| Crystal | Symmetry | Case | Theory | Remark | V/N [Å³ per atom] | experimental value |
|---|---|---|---|---|---|---|
| Ti2GeO6 | C222 | - | rigid-ion Morse (force field) | - | 18.5 | - |
| InGaN2 | P3m1 | +1.2% uniaxial strain along [1-100] | GFN1-xTB (tight binding) | - | 15.0 | - |
| GeC3O8 | C2 | - | MACE-MPA-0 (machine-learned potential) | - | 9.4 | - |
| 2H-ScCuO2 | P63/mmc | +1.6% biaxial strain in the (0001) plane | rigid-ion Morse (force field) | - | 13.1 | unstrained ScCuO2 (P63/mmc): volume 12.77 Å³/atom (50 K, diffraction) |
| Hf2VCN2 | Immm | -1.2% biaxial strain in the (001) plane | PET-MAD-S 1.6 (machine-learned potential) | - | 10.8 | - |
| magnesium germanium nitride (MgGeN2) | R3m | - | DFT-PBE | - | 12.3 | - |
| TiHf2Se4Te2 | P3m1 | +0.8% biaxial strain in the (0001) plane | PBE+D3(BJ) | - | 24.8 | - |
| Pb2HfTaO6 | P4/mmm | -0.5% biaxial strain in the (001) plane | DFT-PBEsol | - | 13.5 | - |
| Mn3Ge | P6_3/mmc | - | PET-OMat-S (machine-learned potential) | - | 11.6 | - |
| L12 FePd3 | - | - | DFT-PBEsol | - | 14.0 | - |
| D022 niobium trialuminide | - | +1.5% biaxial strain in the (001) plane | MS2 | - | 16.2 | - |
| MnCdSSe | R3m | - | AM05 | not the ground state | 19.5 | - |
| tin(II) sulfide (SnS) | P-6m2 | - | AM05 | - | 24.0 | SnS (Pnma): volume 24.19 Å³/atom (diffraction) |
| Co2C | Pnnm | +1.2% biaxial strain in the (001) plane | DFT-PBE | - | 9.2 | unstrained Co2C (Pnnm): volume 9.38 Å³/atom (diffraction) |
| gallium(III) nitride (GaN) | P6_3/mmc | at 3 GPa | r2SCAN+rVV10 | - | 14.0 | GaN (P63mc) at ambient pressure: volume 11.52 Å³/atom (diffraction) |
| Y2TaNbO8 | P2 | at 4 GPa | DFT-PBEsol | - | 11.8 | - |